| Compound | Symmetry | System | Functional | Remark | Result | experiment |
|---|---|---|---|---|---|---|
| ordered ZnGa$_{0.5}$Al$_{1.5}$O$_4$ | Cm | -3% uniaxial strain along [001] | GGA-PBE | - | atomic volume 10.3 Å³ per atom | - |
| PdIr3Ge2Si2 | Pm | - | SevenNet-l3i5 (machine-learned potential) | - | heat of formation -0.53 eV per atom | - |
| ordered ZnIn$_{0.5}$Al$_{1.5}$O$_4$ | R$\bar{3}$m | - | SevenNet-0 (machine-learned potential) | without LO-TO splitting | top zone-centre optical mode 666 cm-1 | - |
| layered α-lithium aluminum oxide | - | +1% uniaxial strain along [0001] | r2SCAN+D3(BJ) | doubtful; without LO-TO splitting | top zone-centre optical mode 753 cm-1 | - |
| SnBi2Te4 | I-4m2 | - | GGA-PBE | - | atomic volume 35.9 Å³ per atom | - |
| germanium monoselenide | P6$_3$/mmc | - | LDA | doubtful: it includes the strain energy of another functional's geometry | heat of formation -0.15 eV per atom | GeSe (Pnma): formation enthalpy -50.3 kJ/mol, or -0.261 eV/atom (298.15 K, fluorine combustion calorimetry) |
| IGZO | R3m | -1.2% biaxial strain in the (0001) plane | GGA-PBE | - | atomic volume 12.2 Å³ per atom | - |
| indium monotelluride | P6$_3$/mmc | -2.4% biaxial strain in the (0001) plane | PET-OMAD-S+D3(BJ) (machine-learned potential) | - | atomic volume 31.8 Å³ per atom | unstrained InTe (Fm-3m): volume 29.22 Å³/atom (diffraction) |
| Zn2Hg2SeTe3 | Pm | - | Stillinger-Weber (force field) | without LO-TO splitting | top zone-centre optical mode 282 cm-1 | - |
| C$_7$Si | P$\bar{4}$3m | - | MEAM (force field) | - | lowest zone-center optical phonon frequency (negative if imaginary) 543.2 cm-1 | - |
| CdZnSSe | Pmm2 | +0.75% biaxial strain in the (100) plane | GGA-PBEsol | - | longest Cd bond length in the first coordination shell 2.617 angstrom; lattice strain perpendicular to the (100) planes -0.662 % | - |
| zirconium diselenide | Pca2$_1$ | - | GFN1-xTB (tight binding) | - | G$_{VRH}$ 30.27 GPa; E$_{VRH}$ 78.26 GPa; total energy with respect to the P21/c structure 1.36 meV atom⁻¹; VRH Poisson's ratio 0.293; aggregate compressional wave velocity V$_P$ 4.143 km s⁻¹ | - |